With WC, we obtain for Pd [Im-3m] (remark: doubtful: it includes the strain energy of another functional's geometry) an energy difference ΔE with respect to the I4/mmm phase of 4.82 meV/atom.
With B3LYP, we obtain for KAg2PS4 [I-42m] (+1% biaxial strain in the (100) plane) a theoretical VBM–CBM gap of 2.64 eV. Experiment gives unstrained KAg2PS4 (I-42m) a band gap of 2.92 eV (powder, optical absorption edge).
With GGA-PBE, we obtain for trigonal C$_{2}$MoSi [P3m1, No. 156] a Fermi velocity averaged over the Fermi surface of 3.654 10⁵ m/s, a Voigt–Reuss–Hill shear modulus of 101.5 GPa, an isotropic Young's modulus in the Voigt–Reuss–Hill (VRH) scheme of 262.7 GPa, a c$_{11}$ of 359.6 GPa, a c$_{12}$ of 140.0 GPa and a c$_{13}$ of 118.0 GPa.
Calculations on Pd4Se [P-421c] (-0.5% biaxial strain in the (001) plane) with PET-OMAD-S (machine-learned potential) yield a total energy per atom referenced to zero strain of 0.377 meV/atom and an average of the two in-plane principal stresses (tension taken as positive) of -0.775 GPa.
Calculations on orthorhombic GaIn$_{2}$Sb$_{3}$ [C222$_{1}$, No. 20] with revPBE+D3(BJ) (remark: doubtful: it includes the strain energy of another functional's geometry) yield an energy relative to the ordered I-4m2 structure of -6.854 meV/atom.
With PET-OMat-S (machine-learned potential), we obtain for TiMoN2 [P-6] (-1.5% uniaxial strain along [1-100]) a volume per atom of 10.5 A^3/atom.
With DFT-LDA, we obtain for trigonal AsB$_{2}$N [P3m1, No. 156] (pressurized to 2 GPa) a volume per atom of 10.2 A^3/atom.
With GGA-PBE, we obtain for a two-dimensional (2D) nanosheet of InSbSeTe$_{2}$ (in-plane strain: +1%, biaxial) (remark: doubtful) a VBM depth below vacuum of 5.44 eV.
Calculations on monoclinic ordered Sn$_{0.5}$Si$_{0.5}$O$_{2}$ [P2, No. 3] with r2SCAN0 yield a theoretical VBM–CBM gap of 5.65 eV.
Calculations on trigonal CuGeSb$_{2}$Te$_{5}$ [P3m1, No. 156] (under uniaxial strain of -0.5% in the [1-100] direction) with rev-vdW-DF2 yield an average DOS within approximately ±0.2 eV of the Fermi level of 0.463 states/eV per atom, a total energy per atom referenced to zero strain of 0.021 meV/atom and a uniaxial normal stress (compression negative) of -0.145 GPa.
Calculations on tetragonal AuInO [P4$_{2}$22, No. 93] with WC yield an average DOS within approximately ±0.4 eV of the Fermi level of 0.240 states/eV per atom.
Calculations on trigonal Al$_{3}$AsNP [P3m1, No. 156] with PET-OMat-S (machine-learned potential) yield a volume per atom of 17.9 A^3/atom.
Calculations on cubic AlH$_{6}$LiNa$_{2}$ [Fm-3m, No. 225] (under uniaxial strain of -2% in the [110] direction) with GGA-PBE yield a theoretical smallest direct gap of 2.901 eV.
Calculations on SnO2 [Pbcn] (on the lattice of PbO2) with HSE yield a theoretical VBM–CBM gap of 1.30 eV. Experiment gives SnO2 (Pbcn) a band gap of 3.74 eV (film, optical transmission).
Calculations on tetragonal ordered Hf$_{0.5}$Ti$_{0.5}$S$_{2}$ [P-4m2, No. 115] (pressurized to 16 GPa) with GGA-PBE yield a change in cell volume of -12.29 %.
With EAM (force field), we obtain for cubic AlPt$_{4}$Ti [F-43m, No. 216] an isotropic aggregate V$_{P}$ of 3.865 km/s, a polycrystalline transverse sound velocity of 1.618 km/s and a θ$_{D}$ from elastic constants of 214.7 K.
Calculations on InAlAsSb [Pmm2] with GGA-PBE yield a volume per atom of 29.9 A^3/atom.
With PET-OMAD-S (machine-learned potential), we obtain for tetragonal MgO$_{6}$Sr$_{2}$W [I4/m, No. 87] (under biaxial strain of -3% in the (001) plane, other dimensions fixed) a total energy per atom referenced to zero strain of 23.26 meV/atom and an average of the two in-plane principal stresses (tension taken as positive) of -10.93 GPa.
With RPBE, we obtain for B2NP [R3m] (remark: doubtful: the gap is so narrow that the bands may be inverted) a hole effective mass m$_{h}$* harmonically averaged over directions of 0.296 mₑ.
With GGA-PBE, we obtain for vacancy-ordered double perovskite Cl$_{6}$Cs$_{2}$Sn [Fm-3m, No. 225] a volume per atom of 33.5 A^3/atom. Measurements on it find a volume of 30.78 Å³/atom (diffraction).
With GGA-PBEsol, we obtain for rhombohedral ordered In$_{0.625}$Al$_{0.375}$P [R3m, No. 160] (R3m configuration, 12% heteroatomic pairs) a formation energy of -0.32 eV per atom.
Calculations on cubic GaMg$_{4}$Re [F-43m, No. 216] with MACE-MPA-0 (machine-learned potential) yield a c$_{11}$ of 90.35 GPa, a c$_{12}$ of 47.03 GPa and a c$_{44}$ of -0.18 GPa.
Calculations on monoclinic Al$_{6}$GaP$_{7}$ [Cm, No. 8] (-3% (010) biaxial strain) with r²SCAN yield a longest center-to-vertex distance in the Ga coordination polyhedron of 2.356 angstrom and a strain component in the direction normal to (010) of 2.017 %.
Calculations on trigonal ordered HgSe$_{0.75}$Te$_{0.25}$ [P3m1, No. 156] with GGA-PBEsol yield a formation energy of -0.18 eV per atom.